Compound, Symmetry, Case, Functional, Remark, Result, experiment
(100)-oriented ordered Ta₀.₈₇₅Nb₀.₁₂₅ surface, I4/mmm, 11.6 Å slab, MACE-MPA-0 (machine-learned potential), -, surface formation energy 2.2 J m⁻², -
ZnAl₂Se₄ (zinc aluminum selenide), I4₁/amd, "titanium substituting for aluminum, substituted fraction x = 1/8", r2SCAN, -, a 7.509 angstrom; unit cell dimension c 10.60 angstrom; mean dopant–neighbour distance over the 6 closest atoms 2.603 angstrom; relative change in mean atomic volume 0.621 %, -
Sc-Ta-Ru-Ir compound ScTaRuIr, F4̄3m, -, r2SCAN+SOC, -, DOS within ~0.4 eV of E_F 0.787 states/eV per atom, -
Zr2InN, P63/mmc, -, r2SCAN, -, DOS within ~0.4 eV of E_F 0.391 states/eV per atom, -
BP (boron monophosphide), P4₂/mnm, -, GW (G0W0@HSE06), -, theoretical bandgap energy 1.3 eV, BP (F-43m): band gap 2.0 eV (300 K)
Al₂O₃ (aluminum(III) oxide), C2/c, "(010) slab, 11.5 Å slab", HSEsol, -, ionization energy 8.3 eV, -
D019 WIr₃, P6₃/mmc, "cadmium substituting for tungsten, substituted fraction x = 1/6", r2SCAN, -, DOS within ~0.4 eV of E_F 0.438 states/eV per atom, -
scandium zirconium carbide Sc₂Zr₃C₄, C2/m, -, HSE06, doubtful: it includes the strain energy of another functional's geometry, E_f -0.9 eV per atom, -
palladium copper arsenide Pd₆CuAs, I4/mmm, "(100) slab, 10.1 Å slab", PBEsol, -, surface formation energy 1.5 J m⁻², -
As2 Hf1 S2 Zr1, C2, -, r2SCAN+D3(BJ)-ATM, -, DOS within ~0.4 eV of E_F 0.162 states/eV per atom, -
barium copper telluride BaCu₂Te₂, Pnma, -, r2SCAN+D4, -, atomic volume 26 Å³/atom, -
silver manganese fluoride Ag₃MnF₇, Cm, "(010) slab, 7.1 Å slab", HSE03, -, theoretical bandgap energy 2.6 eV, -
HfN, P63/mmc, -, SevenNet-0 (machine-learned potential), -, E_f -1.8 eV per atom, "HfN (Fm-3m): formation enthalpy -369.3 kJ/mol, or -1.914 eV/atom (298 K)"
Ag1 Cu1 S4 Sn1 Zn1, P2₁, -, r2SCAN+SOC, -, formation energy referenced to the Pmc21 phases of Cu₂ZnSnS₄ and Ag₂ZnSnS₄ 2.034 meV per atom, -
Hf1 N4 O6 Ti5, Cm, "silicon substituting for nitrogen (site 1 of 4), substituted fraction x = 1/12", SevenNet-0 (machine-learned potential), -, substitution energy 5.2 eV, -
(010)-oriented ordered PbS₀.₂₅Se₀.₇₅ surface, C2/m, 4.3 Å slab, HISS, -, theoretical minimum vertical band gap 2.473 eV, -
GdTe2, P4/nmm, "(100) surface, 4.4 Å film", PBEsol, doubtful, magnetic moment 2.3 μB/atom, -
HfZr2Ti2N5, I4mm, "(110) surface, 4.4 Å film", HSE06, -, theoretical bandgap energy 0.0 eV, -
(101̄0)-oriented Al1 As3 Ga5 N3 surface, P31m, 5.3 Å slab, r2SCAN+SOC, -, ionization energy 5.3 eV, -
CrAsS4, C2/m, -, PBEsol+DMFT, -, theoretical bandgap energy 1.1 eV, -
AlN (aluminium nitride), -, "gold substituting for aluminum, substituted fraction x = 1/36", r2SCAN, -, total magnetic moment per cell 2 Bohr magnetons; maximum local spin moment 0.496 Bohr magnetons, -
magnesium lanthanum platinum germanide MgLaPtGe₂, I4̄m2, "gold substituting for platinum, substituted fraction x = 1/5", r2SCAN, -, DOS within ~0.4 eV of E_F 0.228 states/eV per atom, -
In2Ga2P3As, Cm, "(010) surface, 10.1 Å film", PBEsol, -, E_vac − E_CBM 3.9 eV, -
CoCu4Al2, I4mm, "neutral Cu-on-Al antisite (site 1 of 2), 35-atom cell, from the pure elements", PBEsol, -, formation enthalpy -0.4 eV, -
calcium magnesium oxide Ca₂MgO₃, Immm, "sulfur substituting for oxygen (site 2 of 2), substituted fraction x = 1/15", HSE06, -, substitution energy 2.9 eV, -
Rh-Cu-Al compound Rh₂CuAl, Fm3̄m, "(110) slab, 10.4 Å slab", PBEsol, -, E_vac − E_F 5.0 eV, -
Ba-Sr-Au compound Ba₂SrAu, P4/mmm, "neutral vacant gold site, 32 atoms per supercell", HSE12, -, DOS within ~0.4 eV of E_F 0.860 states/eV per atom, -
As1 Ca1 Ni2 Si1, I4mm, -, PBEsol, -, E_f -0.7 eV per atom, -
Mg-Sc-Ag-Zn compound MgSc₄AgZn₂, R3̄m, -, r2SCAN-L, -, DOS within ~0.4 eV of E_F 0.875 states/eV per atom, -
CsClF2, Pnnm, "(001) surface, 9.7 Å film", HSE06, -, surface formation energy 0.1 J m⁻², -
Sc-Ru-Sn compound Sc₆Ru₅Sn, C2/m, "tungsten substituting for scandium (9-fold site), substituted fraction x = 1/12", MS1, -, DOS within ~0.4 eV of E_F 0.400 states/eV per atom, -
CaPdZnGa, R3m, "(11-20) surface, 8.7 Å film", PBEsol, -, surface formation energy 1.1 J m⁻², -